Q: What does r2SCAN give for CsNaV2O6 (space group C2/c)?
A: The cell volume per atom is 17 Å³ per atom.

Task: estimate the PBE result for SnMo3V4 (space group Im-3m, No. 229).
Answer: K0 205 GPa

Task: estimate the r2SCAN result for Nb3MoCo8Al4 (space group Pm-3m).
Answer: magnetic moment 0.6 μ_B/atom

Q: What does r²SCAN+rVV10 give for Mn3CdS4 (space group Pmn2_1, No. 31)?
A: The cell volume per atom is 22 Å³ per atom.

Q: What does DD-RSH-CAM give for NaBC (space group P6_3/mmc, No. 194)?
A: The calculated energy gap is 1.9 eV.

Q: What does r2SCAN give for La3Ru4Sn4 (space group I-43m)?
A: The theoretical density is 8.24 g/cm³, the energy above the convex hull of competing phases is 57 meV atom⁻¹, the cohesive energy Ec is 5.05 eV/atom and the density of states at the Fermi energy is 0.94 per eV per atom.

Task: estimate the r2SCAN result for La6CoSi3 (space group Immm).
Answer: cell volume per atom 28 Å³ per atom

Task: estimate the r²SCAN+rVV10 result for Pb2OI2 (space group Ibam, No. 72).
Answer: E_form -1.0 eV/atom

Task: estimate the r2SCAN result for Rh6MgCa3B2 (space group R-3m, No. 166).
Answer: theoretical density 6.78 g/cm³, energy above the convex hull of competing phases 12 meV atom⁻¹, cohesive energy Ec 4.96 eV/atom and density of states at the Fermi energy 0.55 per eV per atom

Task: estimate the r2SCAN result for AgYb (space group Pm-3m, No. 221).
Answer: cell volume per atom 24 Å³ per atom
In experiments on it, the volume is 24.89 Å³/atom (diffraction).

Q: What does PBE+U give for CoCrO5P (space group C2/c, No. 15)?
A: The theoretical density is 4.12 g/cm³.

Task: estimate the r2SCAN result for InMgEu2 (space group Fm-3m, No. 225).
Answer: theoretical density 5.93 g/cm³, energy above the convex hull of competing phases -12 meV atom⁻¹, cohesive energy Ec 2.49 eV/atom and density of states at the Fermi energy 0.72 per eV per atom

Q: What does r²SCAN+D3 give for VMgO4H2 (space group P2_1/c, No. 14)?
A: The magnetic moment is 0.1 μ_B/atom.

Q: What does DD-r²SCANH with spin-orbit coupling give for elpasolite ScNaCs2Br6 (space group Fm-3m, No. 225)?
A: The calculated energy gap is 6.0 eV.

Q: What does r²SCAN+U give for PdNiCsF5 (space group Imma, No. 74)?
A: The theoretical density is 5.07 g/cm³ and the energy above the convex hull of competing phases is -13 meV atom⁻¹.

Q: What does PBEsol+DMFT at 600 K with a fixed double counting, paramagnetic give for Be5Fe (space group F-43m, No. 216) (double counting: fixed, kelvin: 600)?
A: The calculated paramagnetic-phase band gap from dynamical mean-field theory is 0.0 eV, the DMFT mass renormalization is 1.8, the linear specific-heat coefficient γ (DMFT, per f.u.) is 29.0 mJ/(mol K²), the largest long-lived local moment along one axis in paramagnetic DMFT is 0.9 μB and the largest equal-time local moment ⟨m_z²⟩^(1/2) from dynamical mean-field theory (DMFT) is 1.79 μB.

Task: estimate the r2SCAN result for IrOsTaSi (space group P6_3mc, No. 186).
Answer: magnetic moment 0.0 μ_B/atom

Task: estimate the r²SCAN+rVV10 result for CoCs3O3F (space group P2_1/m, No. 11).
Answer: theoretical density 4.67 g/cm³, energy above the convex hull of competing phases 35 meV atom⁻¹ and cohesive energy Ec 3.93 eV/atom

Q: What does r²SCAN+rVV10 give for vanadyl phosphate (space group P-1, No. 2)?
A: The shear modulus is 46.2 GPa and the Young's modulus is 110 GPa.

Q: What does DD-r²SCANH with spin-orbit coupling give for Cu3Li5S4 (space group Pm, No. 6)?
A: The calculated energy gap is 2.9 eV.

Q: What does rev-vdW-DF2 give for GeAs4Te7 (space group P-3m1, No. 164)?
A: The magnetic moment is 0.0 μ_B/atom.

Task: estimate the HSE06 result for ReTiBa2O6 (space group Fm-3m, No. 225).
Answer: cell volume per atom 13 Å³ per atom

Task: estimate the PBE result for ZrLaSbO6 (space group P312, No. 149).
Answer: theoretical density 5.57 g/cm³, energy above the convex hull of competing phases 38 meV atom⁻¹ and cohesive energy Ec 6.20 eV/atom

Task: estimate the r²SCAN+rVV10 result for AgFeI4 (space group I-42m).
Answer: magnetic moment 0.0 μ_B/atom

Q: What does PBE give for Zn2SrAs2 (space group P-3m1, No. 164)?
A: The cell volume per atom is 23 Å³ per atom.

Q: What does r²SCAN+D4 give for zinc diselenide (space group P-42_1m, No. 113)?
A: The exfoliation energy normalised by in-plane area is 17.3 meV/Å^2.

Q: What does r2SCAN give for cubic strontium stannate?
A: The magnetic moment is 0.0 μ_B/atom.

Q: What does r2SCAN give for FeCoSr2O6 (space group P4/mmm, No. 123)?
A: The E_form is -2.1 eV/atom.

Task: estimate the HSEsol result for CdNa2I4 (space group I-42m, No. 121).
Answer: calculated energy gap 4.2 eV

Q: What does r2SCAN give for LaCoGeH (space group P4/nmm)?
A: The K0 is 92 GPa.

Q: What does r²SCAN+rVV10 give for Ta2FeSe6 (space group P-31m, No. 162)?
A: The largest local moment is 3.51 μB, the net magnetization is 0.00 T and the ferromagnetic stabilization energy relative to the lowest competing magnetic order is -6 meV per magnetic atom.

Q: What does r²SCAN+U give for MoBeF6 (space group R-3, No. 148) (remark: the magnetic order is undecided)?
A: The largest local moment is 1.13 μB, the net magnetization is 0.27 T and the ferromagnetic stabilization energy relative to the lowest competing magnetic order is 0.0 meV per magnetic atom.